Computed values

| crystal | symmetry | system | measured | theory | V/N [Å3/atom] |
|---|---|---|---|---|---|
| Sc4CoCu2Ga | R-3m | ε_biax = +2.4% in the (10-10) plane | - | DFT (PBEsol) | 16.9 |
| ordered In1.5Al0.5NP | Cm | - | - | DFT (PBEsol) | 18.5 |
| Ni2CuSe6 | C2/m | -2% [010] uniaxial strain | - | DFT (PBEsol) | 17.3 |
| C10H8N2S2 | P2_1/c | at p = 6 GPa | C10H8N2S2 (P21/c) at ambient pressure: volume 10.94 Å³/atom (153 K, diffraction) | r2SCAN+rVV10 | 8.4 |
| La2GaO2 | I4/mmm | - | - | HSEsol+SOC | 21.5 |
| Ti2VSi3 | Amm2 | - | - | DFT-LDA | 13.3 |
| LaZnSi | P-6m2 | - | - | HISS | 22.6 |
| NaLiWO4 | I-4 | - | - | DFT (PBEsol) | 16.3 |